First-principles data

Within DFT (PBEsol), D019 Fe3Ga (P63/mmc) (-1% biaxial strain in the (0001) plane) is found to have a strain along the (0001) plane normal of 0.555 %.

Within DFT (PBEsol), tetragonal Fe4Ni2GaGe (P-4m2) is found to have an average volume per atom of 11.4 A^3/atom.

Within BLYP, orthorhombic Sr2Cu3O5 (Cmmm) (+1% biaxial strain in the (010) plane) is found to have a calculated bandgap of 0.00 eV.

GeSbTe3 (R3m) (+1.5% biaxial strain in the (0001) plane) was studied in DFT-LDA, where its density of electronic states g(E) within roughly 0.2 eV on either side of the Fermi level equals 0.583 states/eV per atom.

Au5Ag4Sb (P3m1) (at 8 GPa) was studied in DFT (PBEsol), where its average volume per atom equals 18.6 A^3/atom.

tetragonal TaMo8 (I4/mmm) was studied in EAM (force field), where its bulk elastic modulus equals 255 GPa.

CuPt-ordered In2AsSb (R3m) was studied in v2-sregTM (remark: doubtful), where its density of electronic states g(E) within roughly 0.2 eV on either side of the Fermi level equals 0.030 states/eV per atom.

HfTe2 (P63mc) was studied in rev-vdW-DF2, where its density of electronic states g(E) within roughly 0.2 eV on either side of the Fermi level equals 0.297 states/eV per atom.

Within AM05, tetragonal Ti2ZnGa (P4/mmm) is found to have a heat of formation of -0.41 eV atom⁻¹.

Within MACE-MPA-0 (machine-learned potential), EuPtAl2 (R-3m) is found to have a lowest q = 0 optical phonon frequency ν_opt (minus sign if imaginary) of 52.92 cm-1.

Within r2SCAN meta-GGA, Sr2OsRhO6 (R-3) is found to have a density ρ of 7.582 g/cm3, a mean distance to the closest neighbouring atom of 2.080 Å, a cell parameter a of 5.662 Å, a unit cell dimension c of 13.36 Å and an avg. NN distance at the Os site (6 neighbors) of 1.975 Å.

Within r2SCAN meta-GGA, HfTiGe2O8 (C2/m) (on the lattice of HfSnGe2O8) is found to have a Debye temperature from elastic wave velocities of 649.8 K.

Eu3SnZnTe5 (R3m) (at 1 GPa) was studied in DFT (PBEsol), where its total magnetic moment per atom equals 2.10 μB/atom.

Within DFT-LDA, monoclinic SnPtS2Se2 (Pm) is found to have a conduction-band effective mass of 0.53 m₀.

Within DFT (PBEsol), L12 AgCu3 (Pm-3m) is found to have a density of electronic states g(E) within roughly 0.2 eV on either side of the Fermi level of 0.307 states/eV per atom, a G_Hill of 49.95 GPa, a Hill Young's modulus EH of 134.8 GPa, an elastic tensor component C11 of 184.8 GPa, an elastic tensor component C12 of 131.6 GPa and an elastic tensor component C44 of 76.03 GPa.

Within DFT (PBEsol), a nanosheet of CdBr2 (-1% uniaxial strain in its plane, at right angles to a shortest lattice vector) is found to have an EA of 3.82 eV.

Within PET-OMat-S (machine-learned potential), tetragonal Ir3Pd2 (I4/mmm) is found to have a G_Hill of 123.7 GPa, a Hill Young's modulus EH of 319.7 GPa, an elastic tensor component C11 of 441.9 GPa, an elastic tensor component C12 of 149.4 GPa, an elastic tensor component C13 of 194.2 GPa and an elastic tensor component C33 of 350.5 GPa.

monoclinic C6H4ClNO (P2_1) (at 1 GPa) was studied in HSE06+D3(BJ) (remark: doubtful), where its harmonic average of the effective mass of holes over crystal directions equals 8.229 m₀.

Within LAK, orthorhombic Sc2SiO5 (Pnma) (remark: doubtful) is found to have a harmonic average of the effective mass of holes over crystal directions of 4.517 m₀.

Within rev-vdW-DF2, trigonal SnPtS3Te (P3m1) (-1.6% uniaxial strain along [11-20]) is found to have an average volume per atom of 22.7 A^3/atom.

orthorhombic BaSi2 (at 2 GPa) was studied in DFT (PBEsol), where its calculated bandgap equals 0.51 eV. In the lab, BaSi2 (Pnma) at ambient pressure shows a band gap of 1.3 eV.

MgLaCu2Sb2 (P-3m1) was studied in WC, where its average volume per atom equals 21.3 A^3/atom.

HfSnPt2Te8 (P2/m) was studied in rSCAN (remark: doubtful: it includes the strain energy of another functional's geometry), where its heat of formation equals -0.43 eV atom⁻¹.

trigonal SnPt2S2Se4 (P-3m1) was studied in MS0 (remark: doubtful: it includes the strain energy of another functional's geometry), where its heat of formation equals -0.41 eV atom⁻¹.

Pt3In (I4/mmm) (+2.4% uniaxial strain along [110]) was studied in HSE06 hybrid DFT, where its average volume per atom equals 16.3 A^3/atom. In experiments on unstrained Pt3In (Pm-3m), the volume is 15.86 Å³/atom (diffraction).

Within MACE-MPA-0+D3(BJ) (machine-learned potential), rhombohedral LaAlSe3 (R-3c) is found to have an average volume per atom of 23.2 A^3/atom.

tetragonal MgHfPtZn (P4/nmm) was studied in HSE06 hybrid DFT (remark: doubtful: it includes the strain energy of another functional's geometry), where its total energy with respect to the F-43m-ordered phase equals 40.33 meV atom⁻¹.

Within r2SCAN meta-GGA, TaWC2 (Imm2) is found to have a bulk elastic modulus of 349 GPa.

monoclinic AsOF (P2_1) was studied in rVV10, where its cell parameter a equals 4.000 Å, its b-axis lattice constant equals 4.503 Å, its unit cell dimension c equals 5.542 Å, its density ρ equals 3.675 g/cm3, its mean distance to the closest neighbouring atom equals 1.823 Å and its cell angle beta (conventional cell) equals 95.64 deg.

Within r2SCAN+rVV10, Ir7Ge2Si2 (P3m1) is found to have a density of electronic states g(E) within roughly 0.4 eV on either side of the Fermi level of 0.511 states/eV per atom.

Within DFT (PBEsol), monoclinic Mn3FePd4 (P2/m) (+0.5% biaxial strain in the (001) plane) is found to have an average volume per atom of 14.1 A^3/atom.

orthorhombic ZrSe3 (Cmcm) (at 1 GPa) was studied in rev-vdW-DF2, where its density of electronic states g(E) within roughly 0.2 eV on either side of the Fermi level equals 0.145 states/eV per atom.